DFT results

formula  space group  system  theory  remark  result  experimental value
In5PAs4  I-4m2  -  PBEsol  -  lowest zone-center optical phonon frequency (negative if imaginary) 42.56 cm-1; average κL at 300 K 19.97 W/mK; in-plane (⊥ c) lattice thermal conductivity at 300 K 22.11 W/mK; directionally averaged lattice thermal conductivity at 300 K without isotope scattering 20.00 W/mK  InAs0.8P0.2 (alloy, F-43m): thermal conductivity 0.15 W/(cm K) (polycrystal, 300 K, melt-grown)
Cd2Zn3O5  R3m  -  r2SCAN  -  formation energy -1.39 eV per atom  -
Ru5RhAl6  P4/mmm  -  PBEsol  -  bulk modulus 219 GPa  -
TaPbSe2  P-6m2  -  PBEsol  -  average volume per atom 23.8 A^3/atom  volume 23.96 Å³/atom (diffraction)
Y6ZnAg  I4/mmm  -  PBEsol  -  bulk modulus 50 GPa  -
1T-HfSe2  P-3m1  at 1 GPa  SCAN+rVV10  -  calculated bandgap energy 0.61 eV  HfSe2 (P-3m1): band gap 1.13 eV (n-type)
ZrSc7Sb4  I-42m  -  PET-OMat-S (machine-learned potential)  -  lowest zone-center optical phonon frequency (negative if imaginary) 85.90 cm-1  -
Nb4SiGe3Se4  I-42m  -  r2SCAN+D3(BJ)  doubtful: the cell and its end members may not have kept one structure  mixing energy relative to NbSiSe and NbGeSe in the P4/nmm structure -2.306 meV per atom  -